First-principles data

Compound  Space group  Functional  Cell volume per atom [Å³ per atom]  measured
KPb$_{2}$C$_{2}$O$_{6}$F  P6$_{3}$/mmc, #194  HSE06+D3  14.2  volume = 14.12 Å³/atom (296 K, diffraction)